Simulation summary

Within SevenNet-0 (machine-learned potential), h-BN-type MgO (pressure: 4 GPa) (remark: without LO-TO splitting) is found to have a highest zone-center phonon of 528 cm⁻¹. When MgO (rocksalt, Fm-3m) at ambient pressure is measured, the highest zone-centre phonon is 396 cm⁻¹ (single crystal, 300 K, infrared spectroscopic ellipsometry). Al3 N1 P2 [#119] was studied in PW91 (remark: without LO-TO splitting), where its highest zone-center phonon equals 523 cm⁻¹. Within LDA, H2 Na2 O1 Se1 [#6] (pressure: 8 GPa) is found to have an electron effective mass of 0.32 electron masses. Zr2Au [I4/mmm] was studied in PBE, where its volume equals 21.3 Å³ per atom. When it is measured, the volume is 20.52 Å³/atom (diffraction). Co1 Ni2 Ru1 [#12] was studied in PBE, where its density equals 9.848 g/cm³, its mean distance to the nearest neighbour equals 2.525 Å, its lattice constant a equals 8.475 Å, its lattice constant b equals 2.542 Å, its lattice constant c equals 4.411 Å and its β of the conventional cell equals 100.1 °. Br2 Cr1 [#12] (pressure: 3 GPa) was studied in rVV10 (remark: not the ground state), where its lattice constant a equals 6.907 Å, its lattice constant b equals 3.627 Å, its lattice constant c equals 5.850 Å, its density equals 4.814 g/cm³, its mean distance to the nearest neighbour equals 2.541 Å and its shortest distance from Cr to another atom equals 2.541 Å. In the lab, Br2 Cr1 (C2/m) at ambient pressure shows a density of 4.37 g/cm³. In the lab, Br2 Cr1 (monoclinic ribbon-chain layered, distorted CdI2-type, C2/m) shows a = 7.129, b = 3.642, c = 6.258 Å (single crystal, 300 K, single-crystal XRD, on the paper's own axes). Within vdW-DF-cx, Cd1 O2 Sn1 [#99] is found to have a formation energy of -1.10 eV per atom. Within vdW-DF-cx, GeBi3SbS7 [P3m1] (remark: doubtful: it includes the strain energy of another functional's geometry) is found to have a formation energy of -0.48 eV per atom. C1 O1 Ta2 [#187] (pressure: 15 GPa) was studied in PET-MAD-S 1.6 (machine-learned potential), where its volume equals 10.7 Å³ per atom. Within PBEsol, ordered Cd$_{0.5}$Zn$_{0.5}$S [#156] is found to have a volume of 21.9 Å³ per atom. Within PET-OMat-S (machine-learned potential), DyAl [Pm-3m] (remark: without LO-TO splitting) is found to have a highest zone-center phonon of 215 cm⁻¹. Hf1 Mo2 N4 W1 [#12] (+2% biaxial strain parallel to (001)) was studied in r2SCAN, where its longest distance from W to its first shell of neighbours equals 2.227 Å and its strain normal to the (001) plane equals -1.188 %. Zr5Al2C3 [R-3m] (-1.5% biaxial strain in the (0001) plane) was studied in PBEsol, where its density of states within about 0.2 eV of the Fermi level equals 0.312 states/eV per atom, its energy relative to the unstrained cell equals 8.131 meV/atom and its mean in-plane stress, positive in tension equals -5.286 GPa. Within MEAM (force field), wurtzite AlN [P63mc] is found to have a bulk modulus of 236 GPa. In experiments on AlN (P63mc), the bulk modulus is 209.5 GPa (wurtzite, derived from measured elastic constants). Within revPBE, bcc Nb is found to have a density of states within about 0.2 eV of the Fermi level of 1.558 states/eV per atom, a mean Fermi velocity of 5.445 10⁵ m/s, an elastic constant C11 of 246.7 GPa and an elastic constant C12 of 129.6 GPa. As measured, it has a C11 of 247 GPa (single crystal, 300 K) and a C12 of 135 GPa (bcc). C1 Hf4 N5 Zr2 [#8] was studied in PBE, where its volume equals 12.0 Å³ per atom. C2 Mo1 Zr1 [#166] (uniaxial ε_[0001] = -3.6%, ε$_⊥$ = 0) was studied in LDA, where its density of states within about 0.2 eV of the Fermi level equals 0.332 states/eV per atom, its mean Fermi velocity equals 5.067 10⁵ m/s, its energy relative to the unstrained cell equals 26.29 meV/atom and its uniaxial stress, positive in tension equals -21.49 GPa. Within HSE06@PBE, ordered Sb$_2$S$_{1.5}$Se$_{1.5}$ [#26] (uniaxial strain ε = +1.2% along [001]) (remark: doubtful: the step to a band edge, which was taken from another method's bands, may not hold here) is found to have a calculated band gap of 1.33 eV. Experimentally, Sb2S1.5Se1.5 (alloy, Pnma) has a band gap of 1.33 eV (nanostructure, optical absorption). Within PET-OMat-S+D3(BJ) (machine-learned potential), a 2D form of Bi1 I1 O1 (uniaxially strained by +3% along a shortest lattice vector) is found to have an energy relative to the unstrained cell of 5.180 meV/atom and a uniaxial stress, positive in tension of 2.091 N/m. rock-salt SrTe [#225] (+3% biaxial strain parallel to (001)) was studied in PBEsol, where its lowest optical phonon at the zone centre (negative if imaginary) equals 94.70 cm⁻¹ and its mean electronic relative permittivity equals 6.052. ordered NiSi$_{0.25}$Ge$_{0.75}$ [#6] was studied in PBEsol, where its density of states within about 0.2 eV of the Fermi level equals 0.296 states/eV per atom. Within r2SCAN, Al5 In1 N6 [#8] is found to have an electron effective mass of 0.30 electron masses. Within rev-vdW-DF2, Rb4PtPdF12 [R-3m] (-2.4% biaxial strain in the (0001) plane) is found to have an energy relative to the unstrained cell of 2.888 meV/atom and a mean in-plane stress, positive in tension of -1.114 GPa. Within PBE, In1 O7 Si2 Y1 [#5] is found to have a calculated smallest direct gap of 3.767 eV.